Simulation summary

When ScLu2AlO6 (space group R3) is calculated with DFT (PBE) (remark: doubtful), the hole mass (harmonic mean over directions) is 2.323 m_e. We ran PET-MAD-S 1.6 (machine-learned potential) on ordered Ta0.25Nb0.75N (space group Pmm2) (remark: doubtful: it relaxed to a cell whose proportions differ from the given one's by over 8%) and found that its bulk modulus is 277 GPa. When GeSnO3 (space group Amm2) is calculated with DFT (PBE), the volume is 13.8 Å³/atom. When ordered Sn1.5Ge0.5C (space group I-4m2) is calculated with RPBE, the volume is 21.4 Å³/atom. When LiCu (space group Pm-3m) is calculated with DFT (PBE), the volume is 12.8 Å³/atom. We ran DFT-LDA on Ni (space group Fm-3m) (magnetic moments reversed on every other (111) plane) (remark: doubtful: it includes the strain energy of another functional's geometry) and found that its energy relative to the ferromagnetic start is 42.44 meV per Ni atom. Measurements on SnO2 (P42/mnm) at ambient pressure find a volume of 11.91 Å³/atom (diffraction). We ran rigid-ion Morse (force field) on SnO2 (space group P3221) (at 16 GPa) and found that its volume is 11.4 Å³/atom. We ran DFT (r2SCAN) on a sheet of MoPtSe2Te2 (on the lattice of ZrPtSe2Te2) and found that its mean distance to the nearest neighbour is 2.579 Å, its height between the outermost atoms is 3.104 Å and its mean distance from the Mo site to its 8 nearest neighbours is 2.870 Å. In experiments on BN (hexagonal (layered), P63/mmc), the smallest direct gap is 6.42 eV (film, 300 K, photocurrent excitation spectroscopy). We ran GW (G0W0 from PBEsol) on wurtzite BN (-0.75% biaxial strain parallel to (0001)) and found that its calculated smallest direct gap is 10.32 eV. We ran DFT (PBEsol) on ZrNbO4 (space group R-3m) (-2.25% [11-20] uniaxial strain) and found that its volume is 10.4 Å³/atom. In experiments on ScTe (hexagonal, P63/mmc), the density is 5.65 g/cm³ (298 K). When ScTe (space group F-43m) is calculated with DFT (PBEsol), the density is 4.282 g/cm³, the mean distance to the nearest neighbour is 2.791 Å, the lattice constant a is 6.445 Å and the shortest distance from Sc to another atom is 2.791 Å. When Li3Ag3H5Br (space group P3m1) is calculated with SevenNet-l3i5 (machine-learned potential) (remark: doubtful: it relaxed to a cell whose proportions differ from the given one's by over 8%), the lowest optical phonon at the zone centre (negative if imaginary) is -305.4 cm⁻¹. We ran DFT-LDA on SiO2 (space group C2) (-2% biaxial strain in the (001) plane) and found that its energy relative to the unstrained cell is 4.056 meV/atom and its mean in-plane stress, positive in tension is -1.962 GPa. When SnSi4C7 (space group P-6) is calculated with GFN1-xTB (tight binding), the volume is 13.3 Å³/atom. We ran SevenNet-l3i5 (machine-learned potential) on MoP (space group P63/mmc) (+3% biaxial strain in the (0001) plane, other dimensions held) and found that its lowest optical phonon at the zone centre (negative if imaginary) is 56.51 cm⁻¹. As measured, unstrained Ba2ZrTiO6 (alloy, Pm-3m) has a band gap of 3.3 eV (diffuse reflectance). We ran DFT (PBEsol) on Ba2ZrTiO6 (space group Pmm2) (+1.6% uniaxial strain along [100]) and found that its calculated band gap is 2.31 eV. We ran optB88-vdW on BaNbMnAs2 (space group I-4m2) and found that its density of states within about 0.2 eV of the Fermi level is 0.493 states/eV per atom, its spin polarisation near the Fermi level is -27.02 % and its largest spin moment on one atom is 2.629 μB. When LiCo2O4 (space group Imma) is calculated with DFT (PBEsol) (remark: not the ground state), the net moment is 0.49 μB/atom. When Mg2Pb (space group Fm-3m) is calculated with EAM (force field) (remark: without LO-TO splitting), the top optical phonon is 158 cm-1. When Ba2CeWS6 (space group P4/mmm) is calculated with DFT (PBEsol), the volume is 24.9 Å³/atom. We ran DFT (PBE) on Be3CdO4 (space group Amm2) and found that its density is 4.343 g/cm³, its mean distance to the nearest neighbour is 1.675 Å, its lattice constant a is 2.823 Å, its lattice constant b is 7.016 Å, its lattice constant c is 7.854 Å and its mean distance from the Cd site to its 4 nearest neighbours is 2.137 Å. We ran DFT (r2SCAN) on NbWGe2Si2 (space group Cm) ((001) plane strained biaxially by +2%, remaining dimensions unchanged) and found that its density of states within about 0.2 eV of the Fermi level is 0.256 states/eV per atom. When AgGaC (space group F-43m) is calculated with DFT (PBEsol), the mean distance to the nearest neighbour is 2.364 Å, the lattice constant a is 5.460 Å and the mean distance from the Ag site to its 4 nearest neighbours is 2.364 Å. When ordered In1.5Ga1.5N2As (space group Cm) (+2% biaxial strain parallel to (001)) is calculated with DFT (PBEsol), the longest distance from Ga to its first shell of neighbours is 2.340 Å and the strain normal to the (001) plane is -1.987 %.